With GGA-PBEsol, we obtain for MnPd$_{8}$ (space group I4/mmm, No. 139) (-1.5% (110) biaxial strain, out-of-plane dimension fixed) an electronic density of states near the Fermi level (within about 0.2 eV) of 1.392 states/eV per atom, a spin polarization near the Fermi level of 16.99 %, a maximum site-projected spin moment of 3.793 μ_B, an elastic strain energy of 8.661 meV atom⁻¹ and a mean in-plane stress (negative in compression) of -6.679 GPa. With vdW-DF2, we obtain for Co4Ni3Pt (space group P2/m) an electronic density of states near the Fermi level (within about 0.2 eV) of 1.085 states/eV per atom, a spin polarization near the Fermi level of -69.66 % and a maximum site-projected spin moment of 1.734 μ_B. As measured, CoNi3 (Fm-3m) has an ordered moment of 1.9 μB (for Co, neutron diffraction). With r²SCAN, we obtain for L12 CoNi$_{3}$ (remark: doubtful: the run may have ended in a false, metastable or unconverged electronic or spin state) an electronic density of states near the Fermi level (within about 0.2 eV) of 1.240 states/eV per atom, a mean carrier speed at the Fermi energy of 2.690 10⁵ m/s and a maximum site-projected spin moment of 2.085 μ_B. With r²SCAN, we obtain for Ru2CuAl6 (space group C2/m) (+2.4% uniaxial strain along [100], other dimensions held) an electronic density of states near the Fermi level (within about 0.2 eV) of 0.197 states/eV per atom, an elastic strain energy of 6.839 meV atom⁻¹ and an axial stress under uniaxial loading (tensile positive) of 6.488 GPa. With SOGGA, we obtain for Pd5CuCd4 (space group P4/mmm) (+4.5% uniaxial strain along [110]) an electronic density of states near the Fermi level (within about 0.2 eV) of 0.343 states/eV per atom. With r²SCAN, we obtain for Hf$_{4}$N$_{3}$ (space group C2/m, No. 12) an electronic density of states near the Fermi level (within about 0.2 eV) of 0.344 states/eV per atom. Calculations on Ag$_{5}$Pd$_{3}$ (space group P2/m, No. 10) with AM05 yield an electronic density of states near the Fermi level (within about 0.2 eV) of 0.398 states/eV per atom. Calculations on YRu$_{2}$GeC (space group Cmcm, No. 63) with GGA-PBEsol yield an electronic density of states near the Fermi level (within about 0.2 eV) of 0.533 states/eV per atom. Calculations on CaCrMnP$_{2}$ (space group I$\bar{4}$m2, No. 119) with MS-PBEl yield an electronic density of states near the Fermi level (within about 0.2 eV) of 0.366 states/eV per atom, a spin polarization near the Fermi level of 3.22 % and a maximum site-projected spin moment of 1.931 μ_B. Calculations on NiCuF6 (space group R-3) with GGA-PBEsol yield an electronic density of states near the Fermi level (within about 0.2 eV) of 0.432 states/eV per atom, a spin polarization near the Fermi level of -99.61 % and a maximum site-projected spin moment of 0.748 μ_B. Calculations on Tl$_{2}$NbBr$_{2}$I$_{4}$ (space group I4/mmm, No. 139) with rSCAN yield an electronic density of states near the Fermi level (within about 0.2 eV) of 0.717 states/eV per atom. Calculations on BaLiZnAl (space group R3m, No. 160) with GAM yield an electronic density of states near the Fermi level (within about 0.2 eV) of 0.475 states/eV per atom and a mean carrier speed at the Fermi energy of 4.591 10⁵ m/s. With TPSS, we obtain for AlTi2NbN4 (space group R3m) an electronic density of states near the Fermi level (within about 0.2 eV) of 0.288 states/eV per atom. With r2SCAN+D3(BJ), we obtain for MgSc4Al5 (space group P4/mmm) (+3% biaxial strain in the (001) plane, other dimensions held) an electronic density of states near the Fermi level (within about 0.2 eV) of 0.533 states/eV per atom, an elastic strain energy of 17.02 meV atom⁻¹ and a mean in-plane stress (negative in compression) of 4.540 GPa. Calculations on BaNbS$_{3}$ (space group Pm$\bar{3}$m, No. 221) ((001) biaxial strain, ε = +1%) with AM05 yield an electronic density of states near the Fermi level (within about 0.2 eV) of 0.290 states/eV per atom, an elastic strain energy of 2.168 meV atom⁻¹ and a mean in-plane stress (negative in compression) of 1.635 GPa. Calculations on NbV$_{5}$C$_{3}$ (space group P31m, No. 157) with r²SCAN yield an electronic density of states near the Fermi level (within about 0.2 eV) of 0.421 states/eV per atom. Calculations on La2Bi (space group I4/mmm) with GGA-PBEsol yield an electronic density of states near the Fermi level (within about 0.2 eV) of 1.387 states/eV per atom. Calculations on BaCdAg$_{2}$Te$_{2}$F$_{2}$ (space group P4mm, No. 99) with r²SCAN yield an electronic density of states near the Fermi level (within about 0.2 eV) of 0.167 states/eV per atom. With PBEsol+SOC, we obtain for Co$_{2}$NiO$_{3}$ (space group P$\bar{3}$m1, No. 164) (remark: not the ground state) an electronic density of states near the Fermi level (within about 0.2 eV) of 1.292 states/eV per atom, a maximum site-projected spin moment of 2.195 μ_B and a largest orbital moment magnitude on any atom of 0.146 μ_B. Calculations on WV$_{2}$S$_{4}$Se$_{2}$ (space group P$\bar{6}$m2, No. 187) (keeping the WTa$_{2}$S$_{4}$Se$_{2}$ lattice) with rev-vdW-DF2 yield an electronic density of states near the Fermi level (within about 0.2 eV) of 0.479 states/eV per atom, a spin polarization near the Fermi level of -57.69 % and a maximum site-projected spin moment of 0.764 μ_B. Calculations on Ga$_{5}$N$_{2}$PAs$_{2}$ (space group R3m, No. 160) ((0001) biaxial strain, ε = -0.8%) with GGA-PBEsol yield an electronic density of states near the Fermi level (within about 0.2 eV) of 0.056 states/eV per atom, an elastic strain energy of 1.320 meV atom⁻¹ and a mean in-plane stress (negative in compression) of -1.551 GPa. Calculations on HfTiS$_{2}$Se$_{2}$ (space group P$\bar{3}$m1, No. 164) ((0001) biaxial strain, ε = +0.5%) with r2SCAN+D3(BJ) yield an electronic density of states near the Fermi level (within about 0.2 eV) of 0.199 states/eV per atom, an elastic strain energy of 0.404 meV atom⁻¹ and a mean in-plane stress (negative in compression) of 0.763 GPa. With GGA-PBEsol, we obtain for Mo$_{2}$Ir$_{3}$Co$_{3}$ (space group Pm, No. 6) (+1.5% [100] uniaxial strain) an electronic density of states near the Fermi level (within about 0.2 eV) of 0.822 states/eV per atom, a spin polarization near the Fermi level of 6.75 %, a maximum site-projected spin moment of 0.590 μ_B, an elastic strain energy of 3.644 meV atom⁻¹ and an axial stress under uniaxial loading (tensile positive) of 6.047 GPa. Calculations on A15 V$_{3}$Sn (-1.2% [111] uniaxial strain) with HSE yield an electronic density of states near the Fermi level (within about 0.2 eV) of 0.810 states/eV per atom, an elastic strain energy of 0.033 meV atom⁻¹ and an axial stress under uniaxial loading (tensile positive) of -0.227 GPa. Calculations on ScNi2Pt2Au (space group Imm2) with GGA-PBEsol yield an electronic density of states near the Fermi level (within about 0.2 eV) of 0.822 states/eV per atom. Calculations on Zr2Hf2C3N (space group R-3m) (on the lattice of Zr2Ti2C3N) with GGA-PBEsol yield an electronic density of states near the Fermi level (within about 0.2 eV) of 0.155 states/eV per atom. In the lab, YS (Fm-3m) shows a shear modulus of 48.88 GPa (single crystal, isotropic average of ultrasonic single-crystal elastic constants), a Young's modulus of 125.5 GPa (single crystal, isotropic average of ultrasonic single-crystal elastic constants), a C11 of 250 GPa and a C12 of 20 GPa. Calculations on rocksalt yttrium monosulfide with AM05 yield an electronic density of states near the Fermi level (within about 0.2 eV) of 0.432 states/eV per atom, a mean carrier speed at the Fermi energy of 9.168 10⁵ m/s, a G$_{VRH}$ of 47.54 GPa, a modulus of elasticity (Hill average) of 123.3 GPa, a C$_{11}$ of 254.9 GPa and a C$_{12}$ of 24.73 GPa. Calculations on Nb$_{4}$W$_{2}$Mo$_{3}$ (space group P$\bar{3}$m1, No. 164) with DFT-LDA yield an electronic density of states near the Fermi level (within about 0.2 eV) of 0.568 states/eV per atom. Calculations on 1T'-TaTe2 (space group C2/m) (at 1.5 GPa) with rev-vdW-DF2 yield an electronic density of states near the Fermi level (within about 0.2 eV) of 0.372 states/eV per atom. With DFT-LDA, we obtain for CoTe5 (space group Cmmm) an electronic density of states near the Fermi level (within about 0.2 eV) of 0.622 states/eV per atom. With r²SCAN, we obtain for Y$_{5}$N (space group R$\bar{3}$m, No. 166) (-1.5% [1$\bar{1}$00] uniaxial strain) an electronic density of states near the Fermi level (within about 0.2 eV) of 0.999 states/eV per atom, an elastic strain energy of 1.723 meV atom⁻¹ and an axial stress under uniaxial loading (tensile positive) of -1.352 GPa. With r2SCAN-L, we obtain for Zr3W (space group Immm) an electronic density of states near the Fermi level (within about 0.2 eV) of 1.042 states/eV per atom and a mean carrier speed at the Fermi energy of 3.677 10⁵ m/s.